DFT results

Experiment gives Cs2NiF6 (Fm-3m) a = 8.92 Å (cubic).
Q: What does DFT-PBEsol give for Cs2NiF6 in Fm-3m?
A: The density ρ is 4.210 g/cm3, the mean nearest-neighbour (NN) spacing is 2.094 Å, the cell length a is 8.844 Å and the mean bond length between the Cs site and its 12 nearest neighbours is 3.155 Å.

Task: estimate the PET-MAD-S 1.6 (machine-learned potential) result for ScCu2 in I4/mmm.
Answer: Hill-averaged shear modulus GH 41.94 GPa, Young's modulus (Voigt–Reuss–Hill average) 110.4 GPa, C11 119.1 GPa, C12 91.86 GPa, C13 77.92 GPa and C33 172.3 GPa

Task: estimate the PET-MAD-S 1.6 (machine-learned potential) result for TaRuGe in P4/nmm.
Answer: lowest optical-branch frequency at the BZ center (negative for an imaginary mode) 95.06 1/cm

Task: estimate the DFT (LDA) result for PtS in P42/mmc, no. 131 (remark: doubtful).
Answer: hole effective mass (harmonic mean over directions) 0.328 m_e

Task: estimate the SevenNet-l3i5 (machine-learned potential) result for Hf2AlNbN4 in I-4m2, no. 119.
Answer: ΔHf -1.30 eV/atom

Task: estimate the SevenNet-0 (machine-learned potential) result for Nb2AlC MAX phase in P63/mmc, no. 194.
Answer: ΔHf -0.56 eV/atom

Q: What does DFT (r2SCAN) give for RuWMo2 in Fm-3m, no. 225 (keeping the NbWMo2 lattice)?
A: The calculated band-gap energy is 0.00 eV.

Task: estimate the DFT-PBEsol result for Li5Zn2 in R-3m.
Answer: density ρ 2.524 g/cm3, mean nearest-neighbour (NN) spacing 2.657 Å, cell length a 4.473 Å, lattice parameter c 18.85 Å and mean bond length between the Zn site and its 14 nearest neighbours 2.898 Å

Task: estimate the DFT-PBEsol result for Y2InN3 in P-3m1, no. 164 (keeping the Sc2InN3 lattice).
Answer: mean nearest-neighbour (NN) spacing 2.253 Å and mean bond length between the Y site and its 6 nearest neighbours 2.278 Å

Task: estimate the rigid-ion Morse (force field) result for ordered Mg0.5Zn0.5O in R-3m, no. 166 (+1.6% uniaxial deformation along [1-100]).
Answer: lowest optical-branch frequency at the BZ center (negative for an imaginary mode) 182.4 1/cm

Task: estimate the hybrid DFT (HSE06) result for ordered Mg0.5Hg0.5S in P-4m2, no. 115.
Answer: calculated Eg^dir 2.095 eV

When Nb3Au (Pm-3n) is measured, the volume is 17.66 Å³/atom (diffraction).
Task: estimate the PBE+rVV10L result for Nb3Au in Pm-3n, no. 223.
Answer: volume 17.7 Å³ per atom